{"compound": "Pd6Co", "space_group": "C2/m", "system": "on the lattice of Pd6Pt", "method": "r2SCAN meta-GGA", "net magnetic moment μ [μ_B/atom]": 0.61}
{"compound": "MgMnH6", "space_group": "P312", "method": "HSE06 hybrid DFT", "remark": "not the ground state", "net magnetic moment μ [μ_B/atom]": 0.38}
{"compound": "UPS", "space_group": "I4/mmm, No. 139", "method": "r2SCAN meta-GGA", "net magnetic moment μ [μ_B/atom]": 0.70, "observed": "UPS (P4/nmm): saturation moment per atom = 0.3433 μB (single crystal, 20 K, vibrating-sample magnetometry)"}
{"compound": "Co2Te", "space_group": "Cmcm, No. 63", "method": "HSE06 hybrid DFT", "net magnetic moment μ [μ_B/atom]": 1.11}
{"compound": "BaCuSnF6", "space_group": "C2", "method": "PBEsol+U", "net magnetic moment μ [μ_B/atom]": 0.11}
{"compound": "CaMn2Sb2", "space_group": "P-3m1", "method": "HSE06 hybrid DFT", "remark": "not the ground state", "net magnetic moment μ [μ_B/atom]": 1.87}
{"compound": "Fe6PtPdNi2", "space_group": "P4mm", "system": "-4.5% biaxial strain in the (001) plane", "method": "WC", "net magnetic moment μ [μ_B/atom]": 1.78}
{"compound": "MnFePtCo", "space_group": "Imm2, No. 44", "system": "-1.2% uniaxial strain along [100]", "method": "DFT-LDA", "net magnetic moment μ [μ_B/atom]": 0.00}
{"compound": "Ir3Ni", "space_group": "R-3m, No. 166", "method": "DFT-LDA", "net magnetic moment μ [μ_B/atom]": 0.00}
{"compound": "Mg2Mn2S3Te", "space_group": "Cm, No. 8", "system": "spins parallel", "method": "r2SCAN meta-GGA", "net magnetic moment μ [μ_B/atom]": 1.25}
{"compound": "L10 FeNi", "space_group": "P4/mmm, No. 123", "system": "+2.4% uniaxial strain along [001]", "method": "DFT-LDA", "net magnetic moment μ [μ_B/atom]": 1.52, "observed": "unstrained Fe0.5Ni0.5 (alloy, Fm-3m): saturation moment per atom = 1.69 μB (experimental value quoted from Swartzendruber et al.)"}
{"compound": "VSb3Te8", "space_group": "R-3m, No. 166", "method": "vdW-DF", "net magnetic moment μ [μ_B/atom]": 0.12}